DFT results

1. copper aluminum oxide (space group P3m1, no. 156): RPBE theoretical VBM–CBM gap 0.00 eV
2. cubic SrTiO3 (space group Pm-3m), -1% uniaxial strain along [001]: optB88-vdW theoretical VBM–CBM gap 1.81 eV; vs experiment: unstrained SrTiO3 (cubic perovskite, Pm-3m): band gap 3.3 eV (indirect, approximate)
3. Co1 Fe2 Pt1 (space group Cmcm, no. 63): DFT-r2SCAN total magnetic moment per atom 2.03 μB per atom
4. Ni4GeSi3 (space group P21), at 6 GPa: MACE-MPA-0 (machine-learned potential) cell volume per atom 12.0 Å³ per atom
5. Pt3 Te2, 2D sheet, biaxial in-plane strain ε = -1%: DFT-PBE mean nearest-neighbour (NN) spacing 2.663 angstrom, thickness t measured between outermost atomic centres 5.220 angstrom, shortest Te–neighbor distance in the first coordination shell 2.610 angstrom, maximum first-shell Te–neighbour separation r_max 2.742 angstrom
6. Fe3Co2Ni (space group P4/mmm): PET-OMat-S (machine-learned potential) (remark: without LO-TO splitting) highest phonon wavenumber at q = 0 (without LO–TO splitting) 260 cm⁻¹
7. As1 I1 Mg2 (space group R3m, no. 160): PBE+D3(BJ) cell volume per atom 30.7 Å³ per atom
8. NaPO3 (space group R-3c), +3% biaxial strain in the (0001) plane: DFT-r2SCAN lattice strain perpendicular to the (0001) planes -2.133 %
9. ordered Al₀.₅InGa₀.₅NAs (space group P2, no. 3), uniaxial strain ε = -0.8% along [010]: DFT-PBE cell volume per atom 19.1 Å³ per atom
10. ordered Cs₃SI₀.₅Cl₀.₅ (space group P6̄m2, no. 187): DFT-r2SCAN formation energy from the elements -1.41 eV per atom
11. As1 Li1 Pb1 (space group P4₂/mmc, no. 131): PET-MAD-S 1.6 (machine-learned potential) arithmetic mean of the Voigt and Reuss shear moduli 7.67 GPa, Hill-averaged Young's modulus 21.44 GPa, c11 66.47 GPa, c12 21.42 GPa, c13 25.00 GPa, c33 44.86 GPa
12. Co2 Ni1 (space group Cm, no. 8): EAM (force field) cell volume per atom 11.5 Å³ per atom
13. Hg2AsI (space group R3m): SevenNet-0 (machine-learned potential) c44 1.47 GPa
14. Ta2NbC3 (space group P-6m2): PET-MAD-S 1.6 (machine-learned potential) cell volume per atom 13.0 Å³ per atom
15. Na2TaNbO6 (space group R3), -0.75% biaxial strain in the (0001) plane: DFT-PBE (remark: doubtful: the k-points may have missed a band edge, or a crossing of bands) m_e* 2.71 m0
16. ordered Ge₀.₂₅Si₀.₇₅O₂ (space group Immm, no. 71), under biaxial strain of -1.5% in the (001) plane: DFT-PBEsol theoretical E_g^dir 4.091 eV
17. SiSe2 (space group I-42d): DFT-PBE cell volume per atom 27.5 Å³ per atom; vs experiment: SiSe2 (Ibam): volume 28.25 Å³/atom (diffraction)
18. Na2HfCr3O8 (space group R-3m): DFT-r2SCAN maximum local spin moment 2.710 μB
19. Al2 Co1 Ti1 (space group P3m1, no. 156): SevenNet-l3i5 (machine-learned potential) (remark: doubtful: it relaxed to a cell whose proportions differ from the given one's by over 8%; without LO-TO splitting) highest phonon wavenumber at q = 0 (without LO–TO splitting) 407 cm⁻¹
20. ordered Hf₀.₅Zr₀.₅O₂ (space group Pc, no. 7), uniaxial strain ε = +1.5% along [001]: HSE06@PBE theoretical E_g^dir 5.795 eV
21. half-Heusler ScNiSb: DFT-PBEsol arithmetic mean of the Voigt and Reuss shear moduli 72.70 GPa, Hill-averaged Young's modulus 180.1 GPa, c11 217.4 GPa, c12 63.81 GPa, c44 70.11 GPa
22. bismuth niobate (space group Cmmm, no. 65): PW91 (remark: doubtful: it includes the strain energy of another functional's geometry) formation energy from the elements -2.02 eV per atom
23. As3 In6 N2 Sb1 (space group P3m1, no. 156), uniaxial strain ε = -3% along [112̄0]: LAK ΔE vs. the undeformed cell 5.437 meV per atom, tension-positive uniaxial stress -1.979 GPa
24. Cu3 Se1 Te2 (space group P6̄m2, no. 187): DFT-PBEsol average DOS within approximately ±0.4 eV of the Fermi level 0.353 states/eV per atom